Calculated properties

Calculations on hexagonal TiMgRb₃Br₉ (No. 173) with r²SCAN with independent particles and HSE06's gap, where absorption reaches 1 per μm (remark: by direct transitions alone, 0.12 eV above the indirect gap) yield a photon energy at which the absorption coefficient reaches 1 μm⁻¹ of 2.93 eV. Calculations on pyrite iron(II) disulfide with DFT-r2SCAN yield a crystallographic density D_x of 5.05 g/cm³, an energy above the lowest-energy combination of other phases of 11 meV/atom and a cohesive energy of 4.03 eV per atom. As measured, it has a density of 5 g/cm³ (298 K) and a cohesive energy of 3.92 eV per atom (pyrite). Calculations on monoclinic CrMnSe₂ (No. 12) with DFT-r2SCAN yield a bulk modulus B of 63 GPa. Calculations on Fe2CoGa (F-43m) with r²SCAN, at 300 K with vibrations yield a mean atomic volume at T = 300 K (r²SCAN, lattice vibrations included) of 11.94 Å³/atom. When Fe2CoGa (Fm-3m) is measured, the volume is 11.99 Å³/atom (diffraction). Calculations on Lu2WO6 (P2/c) with DFT-r2SCAN yield a largest principal value of the r2SCAN BTE lattice thermal conductivity tensor at 300 K of 5.72 W/m-K. With r²SCAN+U, we obtain for Lu3BiMo2O12 (P2/c) a theoretical direct gap E_g^dir of 1.93 eV. With DFT-r2SCAN, we obtain for cubic trimanganese silicide (No. 221) an elastic shear modulus of 101 GPa and a Young's modulus of elasticity of 245 GPa. With a learned potential, harmonic, on a structure that the potential relaxed and DFT didn't, we obtain for BaMgZnS3 (Pmn21) a lowest zone-center optical phonon frequency (MLIP, imaginary shown as negative) of 49 cm⁻¹, a highest Γ-point phonon frequency without LO-TO splitting (machine-learning potential) of 390 cm⁻¹, a minimum phonon frequency over cell-doubling q-points with a machine-learned interatomic potential (negative values denote imaginary frequencies) of 26 cm⁻¹, a most negative phonon frequency (MLIP, 0 if no imaginary modes) of 0 cm⁻¹, a maximum phonon frequency (machine-learning potential) of 433 cm⁻¹ and a MLIP-predicted mean phonon wavenumber of 194 cm⁻¹.